{"formula": "Al4P3As", "sg": "R3m, no. 160", "xc": "PET-MAD-S 1.6 (machine-learned potential)", "average volume per atom [Å^3/atom]": 21.1}
{"formula": "zinc-blende CdSe", "sg": "F-43m", "xc": "rev-vdW-DF2", "average volume per atom [Å^3/atom]": 29.6, "lab value": "CdSe (P63mc): volume 28.05 Å³/atom (diffraction)"}